DFT results

With HSE06@PBE, we obtain for a (001) slab of monoclinic PbGeO3 (#12) (6.7 Å film) a calculated energy band gap of 2.97 eV. In experiments on PbGeO3 (phase not stated), the optical gap is 3.94 eV (powder, nanostructure, flower-like microstructures of nanorods 100-300 nm wide, optical absorption edge).

Calculations on a (0001) slab of trigonal Pt2Ga3 (#164) (21.0 Å film) with PBE yield a calculated energy band gap of 0.00 eV.

With HSEsol, we obtain for Tl2SnCl6 (I4/mmm) a calculated energy band gap of 3.58 eV.

With B3LYP+D3(BJ), we obtain for a (11-20) slab of delafossite CuGaO2 (4.5 Å film) a calculated energy band gap of 2.29 eV. As measured, bulk CuGaO2 (R-3m) has a band gap of 2.55 eV (powder, optical absorption).

With PBEsol+D3(BJ), we obtain for trigonal CaMg2Bi2 (#164) a calculated energy band gap of 0.58 eV.

Calculations on the (001) surface of MgTa2O6 (P42/mnm) (4.6 Å film) with PBE0@PBE yield a calculated energy band gap of 4.37 eV. In the lab, MgTa2O6 (P42/mnm) shows an optical gap of 4.28 eV (at an unstated temperature, from the absorption edge in transmission, on a single crystal).

Calculations on orthorhombic ordered CdSe0.8Te0.2 (#22) with PBE yield a calculated energy band gap of 0.37 eV. When CdSe0.8Te0.2 (alloy, P63mc) is measured, the band gap is 1.56 eV (film, optical absorption).

With LDA, we obtain for LaYI6 (R3) a calculated energy band gap of 2.53 eV.

Calculations on Tl3AsSe2S (Cm) with HSE06@PBE yield a calculated energy band gap of 1.19 eV.

Calculations on tetragonal InP (#129) with PBE+D3 yield a calculated energy band gap of 0.00 eV. Experiment gives InP (phase not stated) a band gap of 1.35 eV (direct, unstrained).

With r2SCAN, we obtain for a (110) slab of thortveitite-type Cd2V2O7 (5.5 Å film) a calculated energy band gap of 2.94 eV.

Calculations on a (001) thin film of TaAl12 (about 8 Å thick, with Ag for the outermost Al) with HSE06 yield a calculated energy band gap of 0.00 eV.